| Compound | Symmetry | Case | Theory | Remark | Volume [Å³/atom] | experimental value |
|---|---|---|---|---|---|---|
| WTaSi<sub>2</sub> | P-6m2 | - | DFT (LDA) | - | 14.9 | - |
| Hf<sub>2</sub>AgCd | P4mm | - | DFT-PBEsol | - | 19.9 | - |
| MoSSe | P-3m1 | - | GFN1-xTB (tight binding) | doubtful: it relaxed to a cell whose proportions differ from the given one's by over 8% | 19.1 | - |
| ScPb<sub>2</sub>BiO<sub>6</sub> | Amm2 | - | vdW-DF | - | 16.2 | - |
| Ti<sub>5</sub>S<sub>8</sub> | C2/m | biaxial ε<sub>∥</sub> = -1.2%, (001) plane | DFT-PBE | - | 17.9 | - |
| ScIn<sub>2</sub>GaO<sub>6</sub> | R3 | biaxial ε<sub>∥</sub> = -1.2%, (0001) plane | DFT-PBE | - | 11.9 | - |
| Ruddlesden–Popper KLaTiO<sub>4</sub> | - | at 5 GPa | PET-OMat-S (machine-learned potential) | - | 13.9 | KLaTiO4 (P4/nmm) at ambient pressure: volume 14.20 Å³/atom (298 K, diffraction) |
| HfTi<sub>2</sub>N<sub>3</sub> | P2<sub>1</sub>/m | - | SevenNet-l3i5 (machine-learned potential) | - | 10.3 | - |